Computed values

Compound & Symmetry & Case & Functional & Volume per atom [Å³/atom] & measured \\
\hline
Pb$_2$SnSr$_3$Ba$_3$Ge$_3$ & C2, monoclinic & - & HSE12s+SOC & 34.9 & - \\
Ba2CdAs2 & Ibam & - & r2SCAN & 32.9 & Ba2CdAs2 (Cmc21): volume 32.18 Å³/atom (150 K, diffraction) \\
AgSb$_2$F$_{12}$ (silver(II) hexafluoroantimonate) & P$\bar{1}$, triclinic & +0.8% biaxial strain in the (001) plane & r²SCAN+D3(BJ) & 14.2 & unstrained AgSb2F12 (P-1): volume 14.65 Å³/atom (diffraction) \\
BiSeBr (bismuth selenobromide) & P3m1, trigonal & - & r²SCAN+rVV10 & 31.6 & - \\
Pd$_2$Ti & I4/mmm, tetragonal & at 20 GPa & PBEsol & 13.7 & - \\
Ge$_3$SSe$_3$Te$_2$ & P3m1, trigonal & -3.6% biaxial strain in the (0001) plane & rev-vdW-DF2 & 22.7 & - \\
SnIn$_2$Cu$_4$Ca & R$\bar{3}$m, rhombohedral & - & PET-OMat-S (machine-learned potential) & 19.8 & - \\
SOBr$_2$ & P2$_1$/m, monoclinic & - & MACE-MPA-0+D3(BJ) (machine-learned potential) & 29.2 & - \\